Calculated properties

Ga4As3Sb (Amm2); GFN1-xTB (tight binding); elastic Debye temperature 257.1 K
tetragonal ordered Zr<sub>0.5</sub>Ti<sub>0.5</sub>O<sub>2</sub> (P-4m2), external pressure of 6 GPa; GW (G0W0 from PBE); calculated smallest direct gap 3.985 eV; vs experiment: Zr0.5Ti0.5O2 (alloy, Pbcn) at ambient pressure: band gap = 3.65 eV (diffuse reflectance at room temperature)
rhombohedral Bi<sub>2</sub>FeAlO<sub>6</sub> (R3), -2% isotropic strain within the (0001) plane; GGA-PBEsol (remark: not the ground state); net moment 0.5 μB/atom
β-SnSe (Cmcm); LDA; energy relative to the Pnma structure 6.19 meV/atom